Calculated properties

1. TiPo2O6 in Pbcn: hybrid DFT (HSE06) volume 13.0 Å³/atom
2. Sr2YO3 in Immm, no. 71: r²SCAN+rVV10 volume 15.6 Å³/atom
3. Li3CrF6 in R3: r²SCAN+U volume 9.7 Å³/atom
4. MgCdO2 in R-3m, no. 166: DFT (r2SCAN) volume 11.2 Å³/atom
5. MgZn2BeTe4 in I-4: DFT (r2SCAN) volume 28.2 Å³/atom
6. TaNbO3F3 in Cc, no. 9: DFT (r2SCAN) volume 15.6 Å³/atom
7. Fe3PdAs8 in P2/m: DFT (r2SCAN) volume 16.1 Å³/atom
8. K3Ba2P in R-3m, no. 166: DFT (r2SCAN) volume 62.4 Å³/atom
9. K8Sr4Hg4BiSb3As4 in Pm: r²SCAN+rVV10 volume 30.8 Å³/atom
10. Mg2NbB6 in P6/mmm, no. 191: DFT (r2SCAN) volume 9.3 Å³/atom
11. B2 YMg in Pm-3m, no. 221: r²SCAN+rVV10 volume 27.5 Å³/atom [experimental value: volume = 27.37 Å³/atom (diffraction)]
12. Fe5Ir3 in Cmmm: DFT (r2SCAN) volume 13.2 Å³/atom
13. Li2RhAs in F-43m, no. 216: DFT-PBEsol volume 12.8 Å³/atom
14. RaGeO3 in P63/mmc, no. 194: DFT (r2SCAN) volume 14.9 Å³/atom
15. Cu3Ge in P63/mmc, no. 194: DFT (r2SCAN) volume 12.4 Å³/atom
16. HgZnSeS in I212121, no. 24: DFT (r2SCAN) volume 24.1 Å³/atom
17. As4S3 in R3m, no. 160: r²SCAN+rVV10 volume 25.9 Å³/atom [experimental value: As4S3 (Pnma): volume = 26.08 Å³/atom (diffraction)]
18. Ba2TaVO6 in I4/mmm: r²SCAN+U volume 13.3 Å³/atom
19. Ta3V5O20 in P1, no. 1: r²SCAN+U volume 16.1 Å³/atom
20. ScHfC2 in R-3m, no. 166: DFT-PBEsol volume 12.3 Å³/atom
21. Ge2SbAs3 in P3m1, no. 156: r²SCAN+rVV10 volume 25.8 Å³/atom
22. CaTh4P5 in I4/m, no. 87: DFT (r2SCAN) volume 25.2 Å³/atom
23. Si3As2O9 in P-62c, no. 190: DFT (r2SCAN) volume 15.8 Å³/atom
24. CdSiP2 in Pca21, no. 29: HSEsol volume 20.8 Å³/atom
25. Li2CuSb in P63/mmc, no. 194: DFT (r2SCAN) volume 18.1 Å³/atom
26. B2 HfRu in Pm-3m, no. 221: DFT (r2SCAN) volume 16.9 Å³/atom [experimental value: volume = 16.90 Å³/atom (diffraction)]
27. YRu3Si2 in Cccm: r²SCAN+rVV10 volume 15.7 Å³/atom
28. V4C3 in Cmmm, no. 65: DFT (r2SCAN) volume 9.9 Å³/atom
29. CaGaSiAs3 in Cc, no. 9: r²SCAN+rVV10 volume 24.9 Å³/atom
30. Rb2CuPd2S4 in Fmmm, no. 69: r²SCAN+rVV10 volume 23.9 Å³/atom
31. BaLaThCu3Bi4 in Cc: r²SCAN+rVV10 volume 25.9 Å³/atom
32. CdZnSi2As4 in I-4: DFT (r2SCAN) volume 22.7 Å³/atom